PBE+D3(BJ) predicts that As incorporated on the S sublattice in tetragonal silicon disulfide [I-42d] (25% As-doped) has a total spin magnetic moment of the cell of 1 μ_B and a maximum local spin moment of 0.306 μ_B. SCAN gives O incorporated on the C sublattice (next to 5 Hf and 1 Nb) in NbHf$_{4}$C$_{5}$ [I4/mmm] (10% O-doped) an average DOS within approximately ±0.4 eV of the Fermi level of 0.206 states/eV per atom. DFT-PBE predicts that Al$_{2}$In$_{3}$N$_{5}$ [R3m] has a lattice parameter a of 3.378 angstrom and a length of lattice vector c of 41.90 angstrom. DFT-PBEsol predicts that NbTaK$_{2}$O$_{6}$ [Fm-3m] has a KNbO$_{3}$–KTaO$_{3}$ mixing energy (Pm-3m endmembers as reference) of 0.390 meV/atom. DFT-PBEsol predicts that NbY$_{2}$LaO$_{7}$ [Cmcm] (remark: doubtful) has an average electron effective mass of 1.60 m0. MACE-MPA-0 (machine-learned potential) gives NbTiO$_{4}$ [Cmmm] an enthalpy of formation of -2.89 eV per atom. DFT-PBE gives a neutral vacant Zn site (site 1 of 4) in Zn$_{4}$CdS$_{4}$Se [Cm] (30-atom supercell) a calculated widest gap in the density of states around E$_{F}$ of 1.236 eV and a calculated electronic gap between occupied and empty levels of 0.000 eV. DFT-PBE gives the (001) facet of MoSi2-type ZnTi$_{2}$ (10.7 Å thick) a workfunction of 4.02 eV. DFT-PBEsol predicts that alpha-cobalt [P6$_{3}$/mmc] has a V/N of 10.4 A^3/atom. As measured, it has a volume of 11.07 Å³/atom (diffraction). DFT (LDA) gives the (110) surface of α-Sn [Fd-3m] (4.6 Å film, hydrogen-capped) an electron affinity χ of 3.29 eV. LAK predicts that Ni$_{2}$CoFeB$_{2}$ [Fmm2] has an average DOS within approximately ±0.4 eV of the Fermi level of 0.542 states/eV per atom, a spin polarization near E$_{F}$ of -47.52 % and a maximum local spin moment of 2.767 μ_B. DFT (LDA) gives Ni$_{2}$LaGe$_{2}$ [I4/mmm] an average DOS within approximately ±0.2 eV of the Fermi level of 0.795 states/eV per atom.